Calculated properties

ScGaO3 [C2/c] | DFT-HSE06 | electronic dielectric constant: 3.62 | refractive index: 1.90 | optical birefringence: 0.067 | optical reflectivity at photon energies below E_g: 0.097 | electronic polarizability α_e: 6.54 Å³ per formula unit
neodymium orthoferrite perovskite | r²SCAN+U and HSE06 | electronic dielectric constant: 5.13 | lattice contribution to the permittivity ε_latt: 19.4 | refractive index: 2.27 | optical birefringence: 0.027 | optical reflectivity at photon energies below E_g: 0.150 | electronic polarizability α_e: 8.26 Å³ per formula unit [expt.: electronic permittivity 5.53 (orthorhombic perovskite, single crystal, along b, 300 K, IR reflectivity above phonon frequencies), size of the birefringence 0.08 (single crystal, at 0-2.0 THz, between a and c axes, negligible temperature dependence, THz time-domain spectroscopy)]